Simulation summary

Within DFT-PBE, orthorhombic MnSnBi (Fmmm) (-0.75% isotropic strain within the (010) plane) is found to have a total magnetic moment per atom of 1.01 μB/atom.
tetragonal Mn$_{2}$CoCuSb$_{2}$ (P$\bar{4}$m2) (+1.5% isotropic strain within the (100) plane) was studied in revPBE, where its total magnetic moment per atom equals 1.33 μB/atom.
Within PBE+U, EuFeC4 (Pbam) is found to have a total magnetic moment per atom of 0.81 μB/atom.
Within DFT-PBE, CeAg2Ga2 (I4/mmm) is found to have a total magnetic moment per atom of 0.23 μB/atom.
Within DFT (r2SCAN), monoclinic Ba$_{3}$MgCrO$_{6}$ (C2/c) is found to have a total magnetic moment per atom of 0.18 μB/atom.
cubic TaAlCo$_{4}$ (F$\bar{4}$3m) was studied in DFT-PBE, where its total magnetic moment per atom equals 0.12 μB/atom.
tetragonal LiNiGa$_{4}$ (I4/mcm) was studied in DFT-PBE, where its total magnetic moment per atom equals 0.00 μB/atom.
Within PBE+U, monoclinic CaYCo$_{4}$O$_{7}$ (C2) is found to have a total magnetic moment per atom of 0.00 μB/atom.
Within DFT-PBE, Co$_5$NaO$_3$F$_5$ (Cm) (-3% axial strain in the [010] direction) (remark: not the ground state) is found to have a total magnetic moment per atom of 1.05 μB/atom.
Fe2RuPd (P4/mmm) (on the lattice of Fe2CoPd) was studied in DFT-PBEsol, where its total magnetic moment per atom equals 1.26 μB/atom.
monoclinic Fe$_{3}$CoNi$_{8}$ (P2/m) (+2.25% [001] uniaxial strain) was studied in DFT (r2SCAN), where its total magnetic moment per atom equals 1.40 μB/atom.
Within DFT (LDA), rhombohedral FeAg (R$\bar{3}$m) (+1.6% biaxial (10$\bar{1}$0) strain at constant perpendicular cell length) is found to have a total magnetic moment per atom of 1.40 μB/atom.
Within RPBE, trigonal CoPd (P3m1) is found to have a total magnetic moment per atom of 1.07 μB/atom. Experiment gives CoPd (alloy, Fm-3m) a saturation moment per atom of 1.165 μB (magnetic induction).
Within DFT-PBEsol, Mn3Co6Ga2Sn (P-3m1) (-1.2% uniaxial strain along [0001]) is found to have a total magnetic moment per atom of 1.10 μB/atom.
Within DFT-PBE, orthorhombic TiSi$_{2}$C$_{2}$Sn (Imm2) is found to have a total magnetic moment per atom of 0.18 μB/atom.
Within DFT (LDA), CuSn2ZnO4 (Imm2) (at 3 GPa) is found to have a total magnetic moment per atom of 0.00 μB/atom.
Within hybrid DFT (HSE06), orthorhombic VSe (Cmcm) (+3% isotropic strain within the (001) plane) is found to have a total magnetic moment per atom of 0.00 μB/atom.
Within PBE+U, EuCuAl (Amm2) is found to have a total magnetic moment per atom of 2.42 μB/atom.
Na2Co2Nb4O13 (C2/m) was studied in DFT (r2SCAN), where its total magnetic moment per atom equals 0.29 μB/atom.
Within DFT (r2SCAN), trigonal Li$_{4}$V$_{5}$O$_{12}$ (P$\bar{3}$) is found to have a total magnetic moment per atom of 0.24 μB/atom.
VNbO4 (Cmmm) was studied in AM05, where its total magnetic moment per atom equals 0.30 μB/atom.
orthorhombic FeCo$_{2}$NiB$_{2}$ (Fmm2) was studied in TPSS, where its total magnetic moment per atom equals 0.77 μB/atom.
Within DFT-PBEsol, monoclinic VNb$_{2}$TaO$_{8}$ (P2/m) (-0.5% isotropic strain within the (100) plane) is found to have a total magnetic moment per atom of 0.19 μB/atom.
orthorhombic HfTaTi$_{2}$O$_{8}$ (Pmmm) (+1% biaxial (001) strain at constant perpendicular cell length) was studied in DFT (r2SCAN), where its total magnetic moment per atom equals 0.08 μB/atom.
Within DFT (LDA), trigonal MnZn$_{4}$S$_{5}$ (P3m1) is found to have a total magnetic moment per atom of 0.50 μB/atom.
cubic CoCuIr4O8 (F-43m, No. 216) was studied in RPBE, where its total magnetic moment per atom equals 0.23 μB/atom.
rhombohedral NiFe (R$\bar{3}$m) (+1.5% isotropic strain within the (0001) plane) was studied in RPBE, where its total magnetic moment per atom equals 1.60 μB/atom. In experiments on unstrained NiFe (alloy, Fm-3m), the saturation moment per atom is 1.64 μB (magnetic induction).
Within DFT-PBEsol, Cu2CoSnS4 (Fmm2) (+3% uniaxial strain along [001]) is found to have a total magnetic moment per atom of 0.00 μB/atom.
Within vdW-DF-cx, tetragonal Li$_{2}$FeNiO$_{4}$ (I$\bar{4}$m2) (-1.6% isotropic strain within the (110) plane) is found to have a total magnetic moment per atom of 0.40 μB/atom.
cubic CrS$_{2}$ (Fd$\bar{3}$m) (initial structure: R$\bar{3}$m) was studied in DFT (LDA), where its total magnetic moment per atom equals 0.67 μB/atom.
orthorhombic TaVO$_{4}$ (Cmmm) (+1.6% isotropic strain within the (001) plane) was studied in DFT-PBE, where its total magnetic moment per atom equals 0.33 μB/atom.
Within DFT-PBEsol, hexagonal ScNi$_{5}$ (P6/mmm) (-1.6% [0001] uniaxial strain) is found to have a total magnetic moment per atom of 0.26 μB/atom.